Crystal, Space group, Case, Theory, Remark, Result, measured
zincblende ZnTe, -, -, evGW0@PBEsol, -, calculated smallest direct gap 2.326 eV, band gap = 2.29 eV (298 K)
eta-AuSn4, Ccce, -1.6% biaxial strain in the (010) plane, AM05, -, volume 25.0 Å³/atom, unstrained AuSn4 (Aea2): volume = 24.84 Å³/atom (diffraction)
ordered In₀.₈Ga₀.₂P, R3m, -, DFT-r2SCAN, -, density 4.605 g/cm³; mean distance to the nearest neighbour 2.495 Å; lattice constant a 4.113 Å; lattice constant c 50.49 Å; mean distance from the P site to its 4 nearest neighbours 2.522 Å, -
Y8Ru2CoNi, P422, -, DFT (LDA), -, volume 22.2 Å³/atom, -
Ta₂NbSi, Ama2, biaxially strained by +0.5% in the (010) plane, DFT-HSE06, -, calculated band gap 0.00 eV, -
Ag2ZnGeTe4, I-42m, -, vdW-DF2, -, volume 34.9 Å³/atom, -
InAl₅As₆, C222, -, DFT-r2SCAN, -, volume 23.7 Å³/atom, -
ordered BeS₀.₅Se₀.₅, I4̄2d, -, DFT-r2SCAN, without LO-TO splitting, top optical phonon 635 cm-1, -
ZrPbO₄, I4̄m2, -, DFT-PBEsol, -, lowest optical phonon at the zone centre (negative if imaginary) 110.1 cm⁻¹; mean electronic relative permittivity 5.435; mean lattice thermal conductivity at 300 K 6.761 W/(m K); lattice thermal conductivity across the c axis at 300 K 8.666 W/(m K); mean lattice thermal conductivity at 300 K with a single isotope of each element 6.782 W/(m K); long-wavelength refractive index (mean over directions) 2.331, -
Zr₄Rh₄BiSb₃, P4̄3m, -, DFT-r2SCAN, doubtful, mean electronic relative permittivity 15.59; long-wavelength refractive index (mean over directions) 3.949, -
TaNi3, Pmmn, -, EAM (force field), -, lowest optical phonon at the zone centre (negative if imaginary) 115.0 cm⁻¹, -
VWRhPt, Pmmm, -, mBEEF, -, volume 13.9 Å³/atom, -
SrSnS3, C2/m, -, DFT-PBEsol, -, hole mass (harmonic mean over directions) 0.603 m_e, -
TaWRu₄Pt₂, I4/mmm, -, DFT-PBEsol, -, density of states within about 0.2 eV of the Fermi level 0.581 states/eV per atom; shear modulus (Hill average) 197.4 GPa; Young's modulus (Hill average) 492.6 GPa; elastic constant C11 602.5 GPa; elastic constant C12 131.7 GPa; elastic constant C13 244.6 GPa, -
NbVB₈, C2/m, at p = 6 GPa, HISS, -, calculated band gap 0.00 eV, -
CrAg3Te4, P-43m, -, DFT-PBEsol, -, lowest optical phonon at the zone centre (negative if imaginary) 29.91 cm⁻¹, -